DFT results

Formula; Symmetry; Case; Method; Remark; Mean atomic volume [Å³/atom]; observed
tetragonal Au2In2BiSb (gold indium bismuth antimonide); P-4m2, #115; biaxially strained by +1% in the (001) plane; PET-OMat-S (machine-learned potential); -; 26.7; -
CaSbNO2; Ima2; -; mBEEF; -; 12.6; -
Lu4Te3SeS3; C2; -; PET-OMAD-S+D3(BJ) (machine-learned potential); -; 24.5; -
tetragonal V4WC4 (vanadium tungsten carbide); I4/m, #87; -; PET-OMAD-S (machine-learned potential); -; 9.8; -
α-ZrSi; Pnma; -; r2SCAN+SOC; -; 17.7; volume = 17.41 Å³/atom (diffraction)
tetragonal LiNiBr4 (lithium nickel bromide); I-4, #82; -; DFT (LDA); -; 25.2; -
rhombohedral Ge4As7N; R3, #146; -; PET-OMat-S (machine-learned potential); -; 20.3; -
cubic NaBaIrH6 (sodium barium iridium hydride); F-43m, #216; -; DFT-PBEsol; -; 12.7; -
rhombohedral Sc2InAlN4 (scandium indium aluminum nitride); R-3m, #166; biaxially strained by +0.75% in the (0001) plane; DFT-PBEsol; -; 11.0; -
BaSrCdSb2; Cm; -; PBEsol+D3(BJ); -; 32.7; -
trigonal Mn-Fe compound Mn2Fe7; P-31m, #162; -; DFT-r2SCAN; "not the ground state; doubtful: the cells may be in different spin or electronic states, so their differences needn't come from the stated change"; 10.0; -
LaCu2Sn3; P6/mmm; -; HSEsol; -; 22.1; -
TaTi2MoP4; Pmm2; -; DFT-HSE06; -; 15.0; -
cubic Ba3MgGe2 (barium magnesium germanide); Pn-3m, #224; -; DFT (LDA); -; 36.2; -
W5MoAl2; P-4m2; -; r2SCAN+SOC; -; 15.3; -
monoclinic BeCdSn2SbAs3; Cm, #8; -; DFT-PBEsol; -; 26.1; -
rhombohedral In3Al2PSb4; R3m, #160; -; optB88-vdW; -; 32.2; -
rhombohedral KTlI2 (potassium thallium iodide); R3m, #160; ε_[11-20] = +3%, uniaxial; DFT-PBEsol; -; 42.6; -
rhombohedral MgCdSeTe; R3m, #160; -; rMS-RPBEl; -; 31.6; -
tetragonal SrRh2B2N; I4/mmm, #139; under 2.5 GPa pressure; optPBE-vdW; -; 12.7; -
monoclinic Cu2CdGeSTe3; Cm, #8; -; DFT-HSE06; -; 26.5; -
rhombohedral Ba-Ga compound BaGa; R-3m, #166; ε_[11-20] = -1.5%, uniaxial; DFT-r2SCAN; -; 39.0; -
trigonal KLuSe2 (potassium lutetium selenide); P-3m1, #164; -; DFT-PBEsol; -; 27.4; -
rhombohedral CdHgSTe; R3m, #160; biaxially strained by -1.2% in the (10-10) plane; MACE-MPA-0 (machine-learned potential); -; 31.3; -
CaMgAg2Zn; F222; -; DFT-HSE06; -; 22.3; -
trigonal Mg2Cd3HgTe6 (magnesium cadmium mercury telluride); P3m1, #156; -; PET-OMat-S (machine-learned potential); -; 35.8; -
ZnCdHg2SeTe3; Pmm2; -; DFT-r2SCAN; -; 31.9; -
triclinic YVS4 (yttrium vanadium sulfide); P-1, #2; -; LDA+U; -; 22.8; -
NbS2; R-3m; -; GFN1-xTB (tight binding); -; 16.1; -
trigonal Ta2MoSe4Te2; P3m1, #156; ε_[11-20] = -1.2%, uniaxial; r2SCAN+rVV10; -; 23.9; -
triclinic Au5Ge (gold germanide); P-1, #2; -; PET-OMAD-S (machine-learned potential); -; 17.1; -
orthorhombic Hf-Al compound HfAl5; Cmmm, #65; ε_[001] = +1%, uniaxial; DFT-HSE06; -; 17.0; -